Simulation summary

Q: What does r²SCAN give for WSiC2 (P3m1) (+2.25% biaxial strain in the (0001) plane) (remark: without LO-TO splitting)?
A: The highest zone-center phonon frequency is 757 cm-1.

Q: What does r²SCAN give for YB3O6 (Ibam) (+1.2% biaxial strain in the (100) plane)?
A: The mean electron effective mass is 1.03 m_e.

Task: estimate the rVV10 result for SnTiS2Se2 (P3m1) (-1% biaxial strain in the (0001) plane) (remark: without LO-TO splitting).
Answer: highest zone-center phonon frequency 322 cm-1

Q: What does GGA-PBEsol give for hexagonal SnC6 (tin carbide) (P6/mmm) (remark: doubtful: it relaxed to a cell whose proportions differ from the given one's by over 8%)?
A: The formation energy is 0.3 eV/atom.

Task: estimate the GGA-PBEsol result for a nanosheet of SnI2 (tin iodide) (on the lattice of PbI2).
Answer: theoretical smallest direct gap 2.321 eV

Task: estimate the GGA-PBE result for trigonal MgHgSeTe (P3m1).
Answer: shear modulus (Hill average) 13.38 GPa, Young's modulus (Hill average) 35.88 GPa, elastic constant C11 59.50 GPa, elastic constant C12 32.24 GPa and elastic constant C13 23.60 GPa

Task: estimate the r²SCAN result for tetragonal ordered Si0.5Ge0.25Sn0.25 (P-4m2) (remark: without LO-TO splitting).
Answer: highest zone-center phonon frequency 382 cm-1

Q: What does SevenNet-0 (machine-learned potential) give for monoclinic NbAsP (Cm) (-1.5% uniaxial strain along [010])?
A: The energy relative to the unstrained cell is 0.900 meV/atom and the uniaxial stress, positive in tension is -1.078 GPa.

Q: What does PBE+D3(BJ) give for trigonal TaSnS4 (tantalum tin sulfide) (P-3m1)?
A: The density of states within about 0.2 eV of the Fermi level is 0.314 states/eV per atom.

When unstrained EuTiO3 (Pm-3m) is measured, the volume is 11.91 Å³/atom (diffraction).
Task: estimate the MACE-MPA-0 (machine-learned potential) result for EuTiO3 (I4/mcm) (+1.2% biaxial strain in the (001) plane).
Answer: volume 12 Å³/atom

Task: estimate the GW (G0W0 from PBE) result for tetragonal ordered Hf0.5Zr0.5O2 (P-4m2) (-1.5% uniaxial strain along [001], other dimensions held).
Answer: theoretical band gap 5.7 eV

In experiments on SrZrO3 (I4/mcm), a = 5.85, c = 8.295 Å (tetragonal, high-temperature form, above 900 C) and the density is 5.3 g/cm³ (tetragonal perovskite, 1173 K, theoretical density).
Q: What does GGA-PBEsol give for tetragonal SrZrO3 (I4/mcm)?
A: The lattice constant a is 5.744 Å, the lattice constant c is 8.332 Å, the density is 5.481 g/cm³, the mean distance to the nearest neighbour is 2.187 Å, the shortest distance from Sr to its first shell of neighbours is 2.593 Å and the longest distance from Sr to its first shell of neighbours is 2.872 Å.